ZrIrPdAl [F4̄3m, cubic] was studied in PBEsol, where its DOS within ~0.4 eV of E_F equals 0.574 states/eV per atom. Experimentally, BaPtSi3 (I4mm) has a = 4.409 Å (X-ray powder diffraction). Within r2SCAN, BaPtSi3 [I4mm] is found to have a cell parameter a of 4.422 angstrom and a lattice constant c of 10.09 angstrom.